{"formula": "Nb₂Ti₂ZrN₅", "sg": "R3m", "xc": "PBE", "remark": "doubtful", "mean density of states in a window of roughly ±0.2 eV centred on EF [states/eV per atom]": 0.398}
{"formula": "Sn₂CuAg₅", "sg": "Pm", "case": "(001)-plane biaxial strain: +2.4%", "xc": "PBE", "mean density of states in a window of roughly ±0.2 eV centred on EF [states/eV per atom]": 0.286}
{"formula": "CoBC", "sg": "P6̄m2", "xc": "SCAN", "mean density of states in a window of roughly ±0.2 eV centred on EF [states/eV per atom]": 0.325, "mean Fermi velocity ⟨vF⟩ [10⁵ m/s]": 3.442, "spin polarization near the Fermi level [%]": -74.60, "largest atomic spin magnetic moment [μ_B]": 1.768}
{"formula": "Pb2SeTe", "sg": "R-3m", "case": "+1% biaxial strain in the (0001) plane, other dimensions held", "xc": "PET-OMat-S (machine-learned potential)", "strain energy per atom [meV atom⁻¹]": 1.910, "⟨σ∥⟩ (tension positive) [GPa]": 0.914}
{"formula": "GeTiCSn", "sg": "P3m1", "xc": "PET-OMat-S (machine-learned potential)", "modulus of rigidity (Hill average) [GPa]": 26.60, "E_Hill [GPa]": 72.00, "elastic tensor component C11 [GPa]": 101.2, "elastic tensor component C12 [GPa]": 59.09, "elastic tensor component C13 [GPa]": 65.21, "elastic tensor component C33 [GPa]": 187.6}
{"formula": "LaFePtSi2", "sg": "I-4m2", "xc": "PBE", "mean atomic volume [Å3/atom]": 17.2}
{"formula": "ordered PdSn₀.₅Ge₀.₅", "sg": "Pmn2₁", "case": "uniaxial strain ε = -2% along [100]", "xc": "LDA", "mean atomic volume [Å3/atom]": 16.9}
{"formula": "Al₂Zr₄CN", "sg": "P3̄m1", "xc": "LDA", "mean density of states in a window of roughly ±0.2 eV centred on EF [states/eV per atom]": 0.370}
{"formula": "Ge4Se3S", "sg": "Pm-3m", "xc": "PBE", "lowest optical phonon frequency at Γ (imaginary shown as negative) [cm^-1]": -134.7}
{"formula": "Li₂H₂OS", "sg": "Pm", "xc": "GW (G0W0@PBE)", "calculated Eg^dir [eV]": 5.896}
{"formula": "ScLuSi₂O₇", "sg": "C2/m", "case": "C2 configuration, 67% heteroatomic pairs", "xc": "HSE06", "remark": "doubtful: it includes the strain energy of another functional's geometry", "configurational energy relative to the ordered C2 structure containing 100% unlike pairs [meV atom⁻¹]": 0.215}
{"formula": "WMoS2Se2", "sg": "P-6m2", "case": "-3% biaxial strain in the (0001) plane", "expt.": "WMoS2Se2 (alloy, P63/mmc): optical gap 1.74 eV (nanostructure, UV-Vis absorbance)", "xc": "PBE", "calculated Eg^dir [eV]": 1.429}
{"formula": "LaIn6", "sg": "P4/nbm", "xc": "PBE", "mean density of states in a window of roughly ±0.4 eV centred on EF [states/eV per atom]": 0.263}
{"formula": "ScSb₃STe₅", "sg": "R3m", "xc": "MACE-MPA-0+D3(BJ) (machine-learned potential)", "heat of formation [eV atom⁻¹]": -0.43}
{"formula": "ordered Si₁.₅Ge₀.₅C", "sg": "P3m1", "xc": "MACE-MPA-0 (machine-learned potential)", "mean atomic volume [Å3/atom]": 13.4}
{"formula": "ordered Sn₀.₅Si₀.₅O₂", "sg": "Cmmm", "case": "(010)-plane biaxial strain: +1%", "xc": "PBEsol", "electron effective mass [m_e]": 0.25}